Computed values

Compound  Space group  System  Method  Remark  Result  observed
TaFe<sub>2</sub>  Fd-3m  -  PBEsol  -  density of states within about 0.4 eV of the Fermi energy 1.233 states/eV per atom; spin polarization near the Fermi level -12.79 %; largest local magnetic moment (spin contribution) 1.358 μB  -
Hf3Ge2  P4/mbm  -  PBEsol  -  density of states within about 0.4 eV of the Fermi energy 0.637 states/eV per atom  -
pyrite-type palladium diselenide  -  -  LDA  -  density of states within about 0.4 eV of the Fermi energy 0.553 states/eV per atom  -
NaCd3  Fm-3m  -  PBE  -  density of states within about 0.4 eV of the Fermi energy 0.310 states/eV per atom  -
HgSiN<sub>2</sub>  R3m  -  PBEsol  doubtful: the average over energy may be far from the value at the Fermi level itself, and can even change the other way  density of states within about 0.4 eV of the Fermi energy 0.095 states/eV per atom  -
AgCd  Pm-3m  neutral Cd vacancy, 32-atom cell  r²SCAN+D3(BJ)  -  density of states within about 0.4 eV of the Fermi energy 0.277 states/eV per atom  -
Ti<sub>2</sub>AlC MAX phase  P6<sub>3</sub>/mmc  Ge substitutional on Al, x_Ge = 12.5%  PBE  -  density of states within about 0.4 eV of the Fermi energy 0.371 states/eV per atom  -
CdI2-type iron diiodide  -  -  LDA  -  density of states within about 0.4 eV of the Fermi energy 1.147 states/eV per atom; spin polarization near the Fermi level -75.03 %; largest local magnetic moment (spin contribution) 3.409 μB  ordered moment 3.7 μB (for Fe)
PtTe  R-3m  P substitutional on Te, +1% equibiaxial strain parallel to (0001), P doping level 12.5%  optB88-vdW  -  density of states within about 0.4 eV of the Fermi energy 0.463 states/eV per atom  -
Mo<sub>3</sub>VS<sub>8</sub>  Imm2  W substitutional on Mo (site 2 of 2), substituted fraction x = 1/6  LDA  -  density of states within about 0.4 eV of the Fermi energy 0.239 states/eV per atom  -
TaMoSe4  P-6m2  Cl substituting for Se (next to 3 Ta), 1 in 16  r2SCAN  -  density of states within about 0.4 eV of the Fermi energy 0.226 states/eV per atom  -
TaNbWS<sub>6</sub>  Cm  -  PBE+D3(BJ)  doubtful: the average over energy may be far from the value at the Fermi level itself, and can even change the other way  density of states within about 0.4 eV of the Fermi energy 0.378 states/eV per atom  -
Al2Cd  I4/mmm  neutral Cd vacancy, 27-atom cell  r2SCAN  -  density of states within about 0.4 eV of the Fermi energy 0.413 states/eV per atom  -
NbSe<sub>4</sub>  P4/mcc  -  r2SCAN  -  density of states within about 0.4 eV of the Fermi energy 0.250 states/eV per atom  -
CoNiSi<sub>2</sub>  Pmc2<sub>1</sub>  Sn substitutional on Si (next to 4 Co, 2 Ni and 2 Si), substituted fraction x = 1/16  r²SCAN+rVV10  -  density of states within about 0.4 eV of the Fermi energy 0.303 states/eV per atom  -
AuMn  Pm-3m  neutral Mn antisite on the Au site, supercell size: 32 atoms  PBE  -  density of states within about 0.4 eV of the Fermi energy 0.677 states/eV per atom; spin polarization near the Fermi level -10.63 %; total magnetic moment per cell 3.637 μB; largest local magnetic moment (spin contribution) 3.726 μB  -
W<sub>5</sub>MoN<sub>6</sub>  Pmm2  neutral W vacancy (site 3 of 3), supercell size: 24 atoms  revPBE  doubtful: the average over energy may be far from the value at the Fermi level itself, and can even change the other way  density of states within about 0.4 eV of the Fermi energy 0.458 states/eV per atom  -
HfTiB4  P6/mmm  neutral Ti vacancy, 24-atom cell  r2SCAN  -  density of states within about 0.4 eV of the Fermi energy 0.159 states/eV per atom  -
PdAu  R-3m  +0.8% in-plane biaxial strain, (0001)-oriented (pseudocubic {111})  r2SCAN  -  density of states within about 0.4 eV of the Fermi energy 0.589 states/eV per atom  -
TaVC  P3m1  neutral Ta-on-V antisite, 27-atom cell  PBEsol  -  density of states within about 0.4 eV of the Fermi energy 0.487 states/eV per atom  -
Fe2CoPt  Pmm2  Ag substituting for Pt (next to 3 Co, 8 Fe and 3 Pt), 1 in 6  PBE  -  density of states within about 0.4 eV of the Fermi energy 0.726 states/eV per atom; spin polarization near the Fermi level -51.43 %; total magnetic moment per cell 45.87 μB; largest local magnetic moment (spin contribution) 2.841 μB  -
CoNi<sub>3</sub>  I4/mmm  neutral Ni antisite on the Co site, supercell size: 32 atoms  PBEsol  -  density of states within about 0.4 eV of the Fermi energy 1.337 states/eV per atom; spin polarization near the Fermi level -65.73 %; total magnetic moment per cell 27.37 μB; largest local magnetic moment (spin contribution) 1.732 μB  -
Ba2TiNbO6  P4/mmm  neutral Ba interstitial, 30-atom cell  PBEsol  -  density of states within about 0.4 eV of the Fermi energy 0.215 states/eV per atom  -
C15 TaV2  Fd-3m  W substituting for Ta, 1 in 8  rVV10  -  density of states within about 0.4 eV of the Fermi energy 1.298 states/eV per atom  -
W<sub>2</sub>MoN<sub>3</sub>  P-6m2  neutral Mo vacancy, 24-atom simulation cell, +2% equibiaxial strain parallel to (0001)  PBE  -  density of states within about 0.4 eV of the Fermi energy 0.462 states/eV per atom  -
In2NAs  R3m  under -2% of biaxial strain in the (0001) plane (on the ordered crystal's own axes)  r²SCAN+SOC  -  density of states within about 0.4 eV of the Fermi energy 0.176 states/eV per atom  -
ordered HfSSe<sub>0.5</sub>Te<sub>0.5</sub>  Pm  neutral Te vacancy, supercell size: 24 atoms  SCAN  -  density of states within about 0.4 eV of the Fermi energy 0.354 states/eV per atom  -
Hf<sub>7</sub>ZrCN<sub>7</sub>  P1  S substitutional on N (site 1 of 7), substituted fraction x = 1/14  r2SCAN  -  density of states within about 0.4 eV of the Fermi energy 0.224 states/eV per atom  -
Li<sub>2</sub>CdPd  Fm-3m  In substitutional on Cd, x_In = 25%  PBE  doubtful  density of states within about 0.4 eV of the Fermi energy 0.304 states/eV per atom  -
MgSc<sub>7</sub>  P-6m2  neutral Sc vacancy (site 3 of 3), supercell size: 24 atoms  r2SCAN  -  density of states within about 0.4 eV of the Fermi energy 1.626 states/eV per atom  -
Li<sub>3</sub>Al<sub>2</sub>  R-3m  Sn substitutional on Al, +1% biaxial strain in the (0001) plane (cubic {111}), 1 in 14 substituted  r²SCAN+rVV10  -  density of states within about 0.4 eV of the Fermi energy 0.163 states/eV per atom  -
ordered Ta<sub>0.5</sub>Nb<sub>0.5</sub>MoP<sub>2</sub>  Amm2  W substitutional on Mo (site 1 of 2), substituted fraction x = 1/6  r2SCAN  -  density of states within about 0.4 eV of the Fermi energy 0.411 states/eV per atom  -